cubic LaCuO3 (Pm-3m, No. 221), at p = 4 GPa
functional: LDA
volume: 10.8 Å³ per atom
lab value: LaCuO3 (P4/mmm) at ambient pressure: volume 11.59 Å³/atom (diffraction)

InGa3S4 (R3m), at 2 GPa
functional: PET-OMAD-S+D3(BJ) (machine-learned potential)
volume: 20.4 Å³ per atom

OsIn3 (P42/mnm)
functional: PBEsol
volume: 22.3 Å³ per atom

trigonal Rh4NiCu5 (P3m1, No. 156), (0001) biaxial strain, ε = -0.5%
functional: r²SCAN
volume: 12.5 Å³ per atom

tetragonal Ti4RuFe3 (I4/mmm, No. 139)
functional: MACE-MPA-0 (machine-learned potential)
volume: 13.4 Å³ per atom

Sr2Sn2Bi (Cmmm)
functional: PBEsol
volume: 32.5 Å³ per atom

TiNi4Ag (F-43m), at 10 GPa
functional: vdW-DF3-opt2
volume: 11.7 Å³ per atom

Mg3HfTi2Ag6 (Cmmm), -2% uniaxial strain along [100]
functional: PBEsol
volume: 17.4 Å³ per atom

Mo6Al7 (R-3m), +1% uniaxial strain along [0001]
functional: r²SCAN
volume: 14.9 Å³ per atom

Hf4Zr2CoBi2 (Amm2)
functional: PBEsol
volume: 21.0 Å³ per atom

tetragonal TaMo8 (I4/mmm, No. 139), at p = 4.5 GPa
functional: EAM (force field)
volume: 15.6 Å³ per atom

tetragonal Fe2Pt5Ni2Si (P4/mmm, No. 123)
functional: PBEsol
volume: 13.2 Å³ per atom

fcc Au, (111) biaxial strain, ε = -0.75%
functional: r²SCAN
volume: 17.5 Å³ per atom
lab value: unstrained Au (Fm-3m): volume 16.96 Å³/atom (diffraction)

NbOBrI2 (C2/m), at 4 GPa
functional: HSE06+D3
volume: 25.6 Å³ per atom

monoclinic Zr3Ru2Si4 (C2/m, No. 12)
functional: PBEsol
volume: 16.1 Å³ per atom

trigonal GeBi2Sb2Te7 (P-3m1, No. 164)
functional: r2SCAN+rVV10
volume: 32.5 Å³ per atom

Ta5Mn4Co (P4/mmm)
functional: PBEsol
volume: 13.9 Å³ per atom

tetragonal MnGa2 (P4/mmm, No. 123)
functional: r²SCAN
volume: 16.3 Å³ per atom

tetragonal La2NiGa10 (I4/mmm, No. 139), (100) biaxial strain, ε = +3%
functional: PET-OMAD-S (machine-learned potential)
volume: 19.1 Å³ per atom

monoclinic InGa5P2As4 (Pm, No. 6), (001) biaxial strain, ε = +1.2%
functional: HSE06
volume: 23.3 Å³ per atom

rhombohedral Mg2LaTaO6 (R-3, No. 148), uniaxial strain ε = +3% along [11-20]
functional: HSE06
volume: 13.0 Å³ per atom

tetragonal Cu4SnSb (P4mm, No. 99)
functional: HSE06
volume: 16.2 Å³ per atom

orthorhombic Sr4La4Sb3As (Amm2, No. 38)
functional: PBEsol
volume: 32.4 Å³ per atom

triclinic MgPb3TeS2Se (P1, No. 1)
functional: HSE06
volume: 27.7 Å³ per atom

D022 TaAl3
functional: PBEsol
volume: 15.6 Å³ per atom
lab value: volume 15.75 Å³/atom (293 K, diffraction)

orthorhombic CdSnBi2 (Pmmn, No. 59)
functional: MACE-MPA-0 (machine-learned potential)
volume: 30.1 Å³ per atom

Sb2SSeTe (C2/m)
functional: PBEsol+D3
volume: 26.6 Å³ per atom

monoclinic K3AsP2 (C2/c, No. 15)
functional: PBEsol
volume: 32.1 Å³ per atom

tetragonal Au2SnSb (P4/mmm, No. 123), uniaxial strain ε = +1.6% along [110]
functional: revTPSS
volume: 22.8 Å³ per atom

rock-salt AlN, uniaxial strain ε = -3% along [110]
functional: rSCAN
volume: 8.1 Å³ per atom
lab value: unstrained AlN (P63mc): volume 10.43 Å³/atom (diffraction)

rhombohedral AsS2 (R-3m, No. 166)
functional: LDA
volume: 19.1 Å³ per atom

Sc4CoCu3 (P4/mmm), -3.6% biaxial strain in the (001) plane
functional: r²SCAN
volume: 16.1 Å³ per atom